## rhombohedral NOF3 (trifluoroamine oxide) [No. 160]
HSE06 results
computed band gap: 7.82 eV

## trigonal AlMoO3 [No. 162]
HSE06 results
computed band gap: 2.56 eV

## In4S3 [P42/m]
HSE06 results
computed band gap: 0.73 eV

## trigonal O6SnTi2 [No. 162]
HSE06 results
computed band gap: 3.53 eV

## KBaPb2Hf2TiTaS12 [Pm]
HSE06 results
computed band gap: 1.19 eV

## monoclinic As3Cu2PSi2 [No. 11]
r²SCAN results
computed band gap: 0.00 eV

## VWO4 [P2/c]
HSEsol results
computed band gap: 1.34 eV

## tetragonal BeCd2S4Zn [No. 82]
G0W0 with spin-orbit coupling results
computed band gap: 3.47 eV

## orthorhombic AlMgO4Rh [No. 74]
DD-RSH-CAM with spin-orbit coupling results
computed band gap: 5.32 eV

## monoclinic BiSbTe4 [No. 8]
HSE06 results
computed band gap: 0.61 eV

## rhombohedral F6GaTl [No. 148]
DD-r²SCANH with spin-orbit coupling results
computed band gap: 7.68 eV

## orthorhombic SiC (carborundum) [No. 61]
GW (G0W0@r²SCAN) results
computed band gap: 3.72 eV
experiment: SiC (phase not stated): band gap = 2.86 eV (single crystal, 300 K, optical absorption)

## triclinic Au6LuSb8Sc5 [No. 1]
HSE06 results
computed band gap: 0.83 eV

## hexagonal ordered In0.5Ga0.5S [No. 186]
HSE06 results
computed band gap: 1.95 eV

## beta-trilithium vanadate
r²SCAN+rVV10 results
computed band gap: 4.45 eV
experiment: optical gap = 3.87 eV (single crystal, UV-visible transmission edge)

## tetragonal Cd2CuGaTe4 [No. 82]
r²SCAN+rVV10 results
computed band gap: 0.77 eV

## MoO3 [Amm2]
HSE06 results
computed band gap: 2.74 eV
experiment: MoO3 (α): band gap = 3.0 eV (approximate, reported values vary from 2.7 to 3.2 eV)

## Sr4Ti5Si4O22 [C2/m]
HSE06 results
computed band gap: 3.58 eV

## orthorhombic MgAl2O4 (magnesium aluminium oxide) [No. 74]
r²SCANh results
computed band gap: 6.64 eV

## triclinic AlCu2GaSe5Zn [No. 1], start: r²SCAN
GW (G0W0@r²SCAN) results
computed band gap: 1.38 eV

## CsHgScSe3 [P21/m]
HSEsol results
computed band gap: 1.95 eV

## orthorhombic BiC4F3O12Rb4SSr3 [No. 25]
HSE06 results
computed band gap: 1.50 eV

## monoclinic AgBiO2 [No. 15]
r²SCANh results
computed band gap: 2.02 eV

## Mg2TaAlB8 [P6/mmm]
r²SCAN results
computed band gap: 0.00 eV